Computed values

When zircon-type thorium germanate is calculated with r²SCAN, the atomic volume is 14.4 Å3/atom. When it is measured, the volume is 14.24 Å³/atom (diffraction). We ran r²SCAN on Cu₃Ga₄Al (R3̄m, no. 166) and found that its atomic volume is 15.2 Å3/atom. When Ra₂Pt₂H (P6̄m2, no. 187) is calculated with r²SCAN, the atomic volume is 28.8 Å3/atom. We ran GGA-PBEsol on NiBe₂ (I4/mmm, no. 139) and found that its atomic volume is 8.4 Å3/atom. We ran r²SCAN on MgAu₈ (P3̄1m, no. 162) and found that its atomic volume is 17.4 Å3/atom. We ran r²SCAN on hexagonal lithium peroxide and found that its atomic volume is 8.0 Å3/atom. When it is measured, the volume is 8.37 Å³/atom (diffraction). When Rh₆IrPt₄ (C2/m, no. 12) is calculated with r²SCAN, the atomic volume is 14.3 Å3/atom. When LiAlO₂ (lithium aluminate) (I4₁/amd, no. 141) is calculated with r²SCAN, the atomic volume is 7.8 Å3/atom. As measured, LiAlO2 (P41212) has a volume of 10.52 Å³/atom (diffraction). When Cs₂LiAlCl₆ (P3̄m1, no. 164) is calculated with r2SCAN+rVV10, the atomic volume is 26.1 Å3/atom. We ran GGA-PBEsol on Rb₂RaH₄ (I4̄2d, no. 122) and found that its atomic volume is 21.5 Å3/atom. When ErNiGe₂ (Cmcm, no. 63) is calculated with GGA-PBEsol, the atomic volume is 16.9 Å3/atom. Experimentally, ErNiGe2 (Immm) has a volume of 17.06 Å³/atom (293 K, diffraction). We ran r²SCAN on Dy₂MgPd₂ (P4/mbm, no. 127) and found that its atomic volume is 21.9 Å3/atom. We ran r²SCAN on ScCu₄Al₈ (I4/mmm, no. 139) and found that its atomic volume is 14.6 Å3/atom. When SrSbF₅ (Pbcm, no. 57) is calculated with r2SCAN+rVV10, the atomic volume is 15.1 Å3/atom. In the lab, it shows a volume of 15.55 Å³/atom (diffraction). We ran r²SCAN on NaNiF₅ (C2/c, no. 15) and found that its atomic volume is 12.5 Å3/atom. When La₂PtGe (R3̄m, no. 166) is calculated with r²SCAN, the atomic volume is 28.9 Å3/atom. We ran r2SCAN+rVV10 on K₂Ag₂ZrTe₄ (C222, no. 21) and found that its atomic volume is 33.1 Å3/atom. When RbKSi₂H₆ (R3̄m, no. 166) is calculated with r²SCAN, the atomic volume is 19.5 Å3/atom. We ran r²SCAN on BaCu₂Te₂ (Pnma, no. 62) and found that its atomic volume is 25.9 Å3/atom. We ran r2SCAN+rVV10 on YH₃ (yttrium trihydride) (P6₃/mmc, no. 194) and found that its atomic volume is 9.5 Å3/atom. In experiments on YH3 (P-3c1), the volume is 9.57 Å³/atom (diffraction). We ran r²SCAN on SrCu2P2 (I4/mmm) and found that its atomic volume is 16.6 Å3/atom. We ran r2SCAN+rVV10 on Ga2Al3Ge3Te4 (Pmn21) and found that its atomic volume is 27.8 Å3/atom. When Na2SnP2 (Pnma) is calculated with r2SCAN+rVV10, the atomic volume is 23.2 Å3/atom. When Zr2SnC MAX phase (P63/mmc) is calculated with r²SCAN, the atomic volume is 18.1 Å3/atom. When Co2Ni4Zn3 (P2/m) is calculated with r²SCAN, the atomic volume is 11.4 Å3/atom. When Sm₂MgCF₄ (R3̄m, no. 166) is calculated with r²SCAN, the atomic volume is 13.8 Å3/atom. We ran r²SCAN on KScCu₂Sn₂ (R3̄m, no. 166) and found that its atomic volume is 25.2 Å3/atom. When AgTi₂S₄ (P3m1, no. 156) is calculated with vdW-DF-cx, the atomic volume is 17.8 Å3/atom. We ran HSE06+D3 on AgNbO(SeO₃)₂ (Cmcm, no. 63) and found that its atomic volume is 13.7 Å3/atom. When AgNbO(SeO3)2 (Cmcm) is measured, the volume is 14.10 Å³/atom (293 K, diffraction). When Be₃Ga₇AlI₁₆ (P1, no. 1) is calculated with r2SCAN+rVV10, the atomic volume is 35.7 Å3/atom. When PbNiTeO₆ (P312, no. 149) is calculated with r2SCAN+U, the atomic volume is 13.3 Å3/atom. We ran r²SCAN on Ca₂YPt (P2₁/c, no. 14) and found that its atomic volume is 30.9 Å3/atom.